First-principles data

MACE-MPA-0 (machine-learned potential) gives orthorhombic Pb2SbVO6 (space group Amm2, no. 38) a V/N of 14 Å^3/atom. WC predicts that orthorhombic Mn3NiZn4 (space group Cmmm, no. 65) has a V/N of 13 Å^3/atom. PET-OMat-S (machine-learned potential) gives monoclinic MnFeP2 (space group Cm, no. 8) a V/N of 12 Å^3/atom. PET-MAD-S 1.6+D3(BJ) (machine-learned potential) gives Ga2PSb (space group P-4m2) a V/N of 24 Å^3/atom. PET-OMAD-S (machine-learned potential) predicts that orthorhombic Ag2In (space group Pmm2, no. 25) ((100)-plane biaxial strain: -1.2%) has a V/N of 19 Å^3/atom. PET-OMat-S (machine-learned potential) gives monoclinic Fe2CoNiB4 (space group Pm, no. 6) a V/N of 8 Å^3/atom. PET-OMat-S (machine-learned potential) gives TaMo2N3 (space group P-6m2) (+2% uniaxial strain along [0001]) a V/N of 10 Å^3/atom. PET-MAD-S 1.6 (machine-learned potential) predicts that YCd3 (space group Fm-3m) (at 3 GPa) has a V/N of 22 Å^3/atom. Experiment gives YCd3 (Fm-3m) at ambient pressure a volume of 25.45 Å³/atom (diffraction). MACE-MPA-0 (machine-learned potential) gives trigonal SnSi4C (space group P3m1, no. 156) (remark: doubtful: it relaxed to a cell whose proportions differ from the given one's by over 8%) a V/N of 18 Å^3/atom. MACE-MPA-0 (machine-learned potential) predicts that TaPtSi (space group F-43m) has a V/N of 18 Å^3/atom. GGA-PBE gives tetragonal Li2PbNb2O7 (space group I4/mmm, no. 139) a V/N of 12 Å^3/atom. LDA predicts that cubic ZrIr4Al (space group F-43m, no. 216) has a V/N of 16 Å^3/atom. PET-OMAD-S (machine-learned potential) predicts that antifluorite dimagnesium germanide (at 3 gigapascals) has a V/N of 20 Å^3/atom. GGA-PBE predicts that AgIn2 (space group R3m) has a V/N of 24 Å^3/atom. As measured, AgIn2 (I4/mcm) has a volume of 22.17 Å³/atom (diffraction). PBE+D3(BJ) gives monoclinic BiSb3SeTe5 (space group Cm, no. 8) a V/N of 30 Å^3/atom. PBE+U predicts that monoclinic CaNd3Mn4O12 (space group Pm, no. 6) has a V/N of 12 Å^3/atom.